Computed values

| compound | symmetry | system | functional | remark | result | measured |
|---|---|---|---|---|---|---|
| Ga2B2N3P | P3m1 | at the lattice parameters of Al2B2N3P | PBE+D3(BJ) | - | mean NN distance 1.891 angstrom; mean radius of the first coordination shell around the gallium site 2.519 angstrom | - |
| anatase-type SnO2 | I4_1/amd | - | MACE-MPA-0+D3(BJ) (machine-learned potential) | - | V/N 13.8 Å³/atom | SnO2 (P42/mnm): volume = 11.92 Å³/atom (diffraction) |
| Ru5Si3 | P6_3/mcm | - | DFT (r2SCAN) | doubtful: it includes the strain energy of another functional's geometry | ΔHf -0.41 eV/atom | - |
| AlBNP | P-6m2 | - | PBE0 | - | calculated bandgap 1.91 eV | - |
| rock-salt TiC | Fm-3m | - | GFN1-xTB (tight binding) | - | longitudinal sound velocity vl (polycrystalline) 9.527 km s⁻¹; isotropic aggregate VS 5.266 km s⁻¹; θD from elastic constants 816.4 K | longitudinal speed of sound = 10.03 km/s (298 K), transverse speed of sound = 6.1 km/s (ceramic, 96% dense, pulse-echo ultrasonic), Debye temperature = 860 K (calorimetric) |
| MgCl2 | - | 2D form | HSE06@PBE | - | calculated smallest direct gap 7.494 eV | - |
| SrNdZnTaO6 | F-43m | - | DFT (PBE) | not the ground state | largest local spin magnetic moment μ_spin 2.980 Bohr magnetons | - |
| GaInO3 | R3c | - | DFT (PBE) | - | ΔHf -1.66 eV/atom | - |